DFT results

Formula	Symmetry	Method	Result	observed
SrZnO2	Pna21	HSE06	computed direct band gap 3.63 eV; computed electronic band gap Eg with SOC included 3.63 eV	SrZnO2 (Pnma): band gap 3.95 eV (nanostructure, optical absorption edge)
tetragonal TiS	No. 109	r2SCAN	elastic constant C11 302 GPa; elastic constant C12 88.3 GPa; elastic constant C13 80.1 GPa; elastic constant C33 257 GPa; elastic constant C44 102 GPa; elastic constant C66 146 GPa	-
monoclinic Rb3La2InO6	No. 12	r2SCAN	volume per atom 18.3 Å^3/atom	-
tetragonal Sr2MgNi4Ge3	No. 115	r2SCAN	partial DOS of Sr 4d states at EF per eV and Sr atom 0.49; partial DOS of Ni 3d states at EF per eV and Ni atom 0.71; partial DOS of Ge 4s states at EF per eV and Ge atom 0.038; partial DOS of Ge 4p states at EF per eV and Ge atom 0.64	-
YNiSi3	Cmmm	r2SCAN	bare intraband plasma frequency ħω_p 4.19 eV; smallest principal Drude plasma energy ħω_p 2.59 eV; lowest volume plasmon energy Ep 17.36 eV; solar absorptance of an opaque sample 47 %; visible light transmission (VLT) through a 10 nm film 22 %; spectral extent of optical hyperbolicity 0.00 eV	-
orthorhombic Tl2AgBr2Cl	No. 36	HSE06	computed direct band gap 3.29 eV; computed electronic band gap Eg with SOC included 3.03 eV; computed lowest direct bandgap including spin-orbit interaction 3.03 eV	-
trigonal Mg3PtCu2	No. 164	r2SCAN	shear modulus 36.6 GPa; E-modulus 97.1 GPa; Poisson's ratio ν 0.33; crystal density 7.15 g/cc; bulk modulus B 93.5 GPa; universal elastic anisotropy index 4.8	-
orthorhombic AgBi2ScS5	No. 36	r2SCAN	Ag-site Vzz -7.82 ×10²¹ V/m²; EFG asymmetry (Ag) 0.38; Sc-site Vzz -1.31 ×10²¹ V/m²; EFG asymmetry (Sc) 0.90; Sc quadrupolar coupling magnitude 6.96 MHz; highest ν_NQR(Sc) 1.36 MHz	-